SrCuBiS3 in P2_1/m / r²SCAN / computed E_gap: 1.2 eV
Ti3Mn5 in Im-3m / DFT-LDA / computed E_gap: 0.0 eV
SrRu2O6 in P-31m, (10-11) slab, 6.8 Å film / HSEsol / computed E_gap: 0.6 eV [measured: bulk SrRu2O6 (P-31m): band gap 0.4 eV (single crystal, 10 K, Ru L3 RIXS)]
Ba3O2 in I4_1md / optB88-vdW / computed E_gap: 0.0 eV
TlAlMo2O8 in P-3m1 / HISS / computed E_gap: 5.7 eV
Nb2Ru in Fmmm / HSE / computed E_gap: 0.0 eV
CaAl2Se4 in I422, (1 0 0) slab, 3.7 Å film / HISS / computed E_gap: 4.1 eV
ordered Hg0.6Zn0.4Te in I-4m2, (1 0 0) slab, 8.9 Å film / rMS-RPBEl / computed E_gap: 0.9 eV
LaTlSSe in R3m, (11-20) slab, 10.7 Å film / N12-SX / computed E_gap: 2.3 eV
La2C2O in C2/c, (010) surface, 4.3 Å film / HSE / computed E_gap: 0.0 eV
SbP in R3m, nanosheet, 5 layers / HSE06+D3(BJ) / computed E_gap: 0.0 eV
Ag7Cu2 in P-1, (1 0 0) slab, 9.3 Å film / HSE / computed E_gap: 0.0 eV
FeNi2 in I4/mmm, (1 1 0) slab, 5.2 Å film / GGA-PBEsol / computed E_gap: 0.0 eV
CaLaAgTe3 in P2_1/m, (0 1 0) slab, 8.7 Å film / HISS+SOC / computed E_gap: 1.8 eV
CaCu2Al2 in I4/mmm, (1 0 0) slab, 4.1 Å film / HSE / computed E_gap: 0.0 eV
InBr3 in C2/m / PBEsol+D3 / computed E_gap: 2.2 eV